First-principles data

| Formula | Symmetry | expt. | Functional | Incompressibility [GPa] |
|---|---|---|---|---|
| Ba$_{4}$In$_{2}$F | I4/mmm | - | DFT-r2SCAN | 23 |
| Sc$_{3}$Pd$_{4}$In | P4/mmm | - | DFT-r2SCAN | 124 |
| RhGeRuO6 | P42nm | - | DFT-r2SCAN | 263 |
| tetragonal CeCo₂Si₂ | I4/mmm | - | DFT-r2SCAN | 129 |
| BaPd$_{2}$Ga | R$\bar{3}$m | - | DFT-r2SCAN | 59 |
| TiTaCo$_{2}$ | P4/mmm | - | DFT-r2SCAN | 188 |
| Na$_{6}$WP$_{4}$ | P6$_{3}$mc | - | DFT-r2SCAN | 32 |
| Pd$_{3}$Pt$_{3}$Zn$_{2}$ | Pmmm | - | DFT-r2SCAN | 202 |
| RuBr$_{3}$ (ruthenium(III) bromide) | P6$_{3}$/mcm | RuBr3 (alpha, rhombohedral honeycomb layered, R-3): bulk modulus = 19.8 GPa (300 K, high-pressure synchrotron powder XRD) | r²SCAN+rVV10 | 20 |
| C24H30Ho2O18P6 | P-1 | - | r²SCAN+rVV10 | 19 |
| CoWTeO6 | P21212 | - | r²SCAN+U+rVV10 | 76 |
| Zn4Ga3Al4 | Amm2 | - | DFT-r2SCAN | 76 |
| Y$_{3}$ZnAl$_{3}$ | C2/m | - | DFT-r2SCAN | 70 |
| MgRhSb | F$\bar{4}$3m | - | DFT-r2SCAN | 107 |
| Ca$_{2}$RuCu$_{3}$Ga$_{4}$ | P$\bar{4}$m2 | - | DFT-r2SCAN | 89 |
| Y$_{6}$GeTe$_{3}$Se$_{2}$ | C2/m | - | r²SCAN+rVV10 | 72 |
| LaRu$_{4}$Bi$_{12}$ | Im$\bar{3}$ | - | r²SCAN+rVV10 | 88 |
| C$_{23}$H$_{30}$O$_{9}$ | P1 | - | r²SCAN+rVV10 | 10 |
| Ca3ScAu4 | P4/mmm | - | DFT-r2SCAN | 66 |
| NiPS | P213 | - | DFT-r2SCAN | 120 |
| BaCuBi$_{3}$ | Pmn2$_{1}$ | - | r²SCAN+rVV10 | 49 |
| Y$_{4}$Zn$_{3}$Al | Pmmm | - | DFT-r2SCAN | 66 |
| Y$_{2}$Ti$_{3}$O$_{9}$ | Pnma | - | DFT-r2SCAN | 184 |
| bixbyite gallium oxide | - | Ga2O3 (β, C2/m): bulk modulus = 202 GPa | DFT-r2SCAN | 213 |
| RbKAl$_{2}$Si$_{2}$ | P4mm | - | DFT-r2SCAN | 22 |
| MgAg3Au4 | I4/mmm | - | DFT-r2SCAN | 120 |
| Ba2In3Ge | Cm | - | DFT-r2SCAN | 34 |
| C$_{10}$H$_{11}$NO$_{2}$ | P2$_{1}$ | - | r²SCAN+rVV10 | 14 |
| SrHf(PO$_{4}$)$_{2}$ | P$\bar{3}$ | - | DFT-r2SCAN | 37 |
| MoAl$_{5}$ | P321 | - | DFT-r2SCAN | 133 |
| Ru$_{2}$PtGa$_{3}$ | Cmmm | - | DFT-r2SCAN | 218 |
| RuAuZn2 | P4/mmm | - | DFT-r2SCAN | 176 |